Calculated properties

Crystal  Space group  System  lab value  Functional  Remark  Result
yttrium monoaluminate  R-3c, no. 167  -  YAlO3 (P63/mmc): volume = 12.34 Å³/atom (diffraction)  r2SCAN  -  V/N 10.1 Å^3/atom
Pd3PtSiGe3  Imm2  -  -  PET-OMAD-S (machine-learned potential)  -  V/N 15.1 Å^3/atom
barium dichloride  -  film with its surfaces parallel to the (10-10) planes, about 14 Å thick, with Br for the outermost Cl  -  HSE06@PBE  -  calculated electronic band gap 5.71 eV
L12 PtNi3  Pm-3m, no. 221  -  -  MACE-MPA-0 (machine-learned potential)  -  V/N 12.2 Å^3/atom
magnesium metavanadate  C2/m, no. 12  (110)-oriented surface, 13.0 Å film  -  PBEsol  -  surface energy 0.61 J m⁻²
Al3InP2As2  Pm, no. 6  -  -  PET-OMat-S+D3(BJ) (machine-learned potential)  -  V/N 22.7 Å^3/atom
NaLiCr2F8 (sodium lithium chromium fluoride)  Immm, no. 71  -  -  r2SCAN  -  maximum atom-resolved spin moment 2.362 Bohr magnetons
Lu-Au-In compound LuAu2In  Fm-3m, no. 225  -  volume = 19.84 Å³/atom (diffraction)  PBE  -  V/N 20.8 Å^3/atom
HfSnSe4  P-3m1  neutral H interstitial, 24-atom cell  -  PBE+D3(BJ)  -  calculated electronic gap between occupied and empty levels 0.000 eV; calculated largest gap near E_F 0.201 eV
BaCa2NBi  P4/mmm, no. 123  -  -  PBEsol  -  heat of formation -0.92 eV/atom
CaCu5-type LaCu5  P6/mmm, no. 191  -  a = 5.169 Å (CaCu5 type)  PBE  -  unit-cell parameter a 5.202 Å; unit-cell parameter c 4.140 Å
pyrite-type cobalt ditelluride  -  -  -  LDA  -  average DOS within approximately ±0.4 eV of the Fermi level 0.722 states/eV per atom
Zn2SSe  P3m1  (11-20) surface, 4.0 Å film  -  HSE06+D3(BJ)-ATM  -  calculated electronic band gap 3.80 eV
In2SeS  Cm, no. 8  -  -  PBE+D3(BJ)  -  V/N 27.8 Å^3/atom
tetragonal Bi2Pd  -  (100)-oriented surface, 8.4 Å film  -  r2SCAN  -  average DOS within approximately ±0.2 eV of the Fermi level 0.487 states/eV per atom
PbSnTe2  R-3m  (11-20) surface, 8.9 Å film  -  LDA  -  nearest-neighbor distance averaged over all atoms 2.962 Å; slab thickness d between the centres of the outermost atoms 6.862 Å; smallest interatomic separation 2.936 Å
NaAlSi (sodium aluminum silicide)  P4/nmm, no. 129  (100)-oriented surface, 8.2 Å film  -  PBEsol  -  nearest-neighbor distance averaged over all atoms 2.688 Å; slab thickness d between the centres of the outermost atoms 6.182 Å; smallest interatomic separation 2.433 Å
Sc-Hf-Cu-Ag compound Sc2Hf2CuAg3  I4mm, no. 107  -  -  LAK  -  average DOS within approximately ±0.4 eV of the Fermi level 0.923 states/eV per atom
HfZrO4  P21/m  (010) surface, 3.6 Å film  -  PBE  -  calculated electronic band gap 3.65 eV
Ga4AlIn3Sb8 (gallium aluminum indium antimonide)  R3m, no. 160  -  -  PBE  doubtful: it includes the strain energy of another functional's geometry  GaAlSb2–GaInSb2 mixing energy (R3m endmembers as reference) 2.791 meV per atom
SrCaCu2Sb2 (strontium calcium copper antimonide)  P-3m1, no. 164  -  -  PBEsol  -  calculated electronic band gap 0.00 eV
lithium metagermanate  Cmc21, no. 36  (110)-oriented surface, 4.8 Å film  -  PBE  -  IP 5.91 eV
ZnCd3Se4  I-42m  -  -  r²SCAN+D4  -  bulk modulus 28 GPa
CdI2-type nickel(IV) oxide  -  nanosheet, 1 layer  -  LDA  -  IP 8.41 eV
half-Heusler TiPtSn  -  neutral Ti-on-Pt antisite defect (Ti_Pt), 24-atom cell, from the pure elements  -  MS2  doubtful: it includes the strain energy of another functional's geometry  defect formation enthalpy ΔH_f 4.36 eV
γ-nickel  -  neutral interstitial H (H_i), 27-atom cell  -  LDA  -  maximum host-atom displacement Δr_max 0.035 Å
SiSn  F-43m, no. 216  (110)-oriented surface, 8.6 Å film, hydrogen-capped  -  PBE  -  IP 4.62 eV
MoSi2-type Au2Al  I4/mmm, no. 139  -  -  r2SCAN  -  average DOS within approximately ±0.2 eV of the Fermi level 0.222 states/eV per atom; mean Fermi velocity ⟨v_F⟩ 12.34 10⁵ m/s
RuNiSi2 (ruthenium nickel silicide)  Pmn21, no. 31  -  -  SevenNet-0 (machine-learned potential)  -  frequency of the lowest Γ-point optical mode (negative values denote imaginary frequencies) 97.05 cm^-1
ScInSi2O7  C2, no. 5  -  -  PBEsol  doubtful: it includes the strain energy of another functional's geometry  heat of formation -2.73 eV/atom
Heusler TiAlCo2  -  -  saturation moment per atom = 0.175 μB (L2_1)  RPBE  doubtful  magnetization M 0.25 μB/atom
Ge3Sn2SiN8  C2, no. 5  -  -  PBEsol  -  shear modulus (VRH average) 75.49 GPa; polycrystalline Young's modulus (Hill) 195.3 GPa; maximum zone-centre vibrational frequency of the computational cell 842.1 cm^-1; Ge3Si3N8–Ge3Sn3N8 mixing energy (C2 endmembers as reference) 1.448 meV per atom